DFT results

zinc-blende AlP in F-43m | DFT (PBEsol) | average volume per atom: 20 Å³/atom
L10 PdPt | DFT (PBE) | average volume per atom: 15 Å³/atom
orthorhombic BCo in Pnma | SevenNet-0 (machine-learned potential) | average volume per atom: 8 Å³/atom; vs experiment: volume 7.86 Å³/atom (diffraction)
In2GaAl3As6 in Cm | DFT (PBEsol) | average volume per atom: 25 Å³/atom
griceite (FLi) | DFT (r2SCAN) | average volume per atom: 8 Å³/atom; vs experiment: volume 8.17 Å³/atom (diffraction)
trigonal Hg2SSe in P3m1 | Stillinger-Weber (force field) | average volume per atom: 27 Å³/atom
triclinic Ge5PbSi3Sn in P1 | GFN1-xTB (tight binding) | average volume per atom: 25 Å³/atom
trigonal BiGa2InSb2 in P3m1 | DFT (PBEsol) | average volume per atom: 32 Å³/atom
orthorhombic N3Ti2Zr in Immm | DFT (PBE) | average volume per atom: 11 Å³/atom
zinc-blende CSn in F-43m | PW91 | average volume per atom: 17 Å³/atom
LiFe6Si2Ge2 in R3m | PET-OMat-S (machine-learned potential) | average volume per atom: 12 Å³/atom
orthorhombic MoSi2Ti in Imm2 | DFT (PBEsol) | average volume per atom: 14 Å³/atom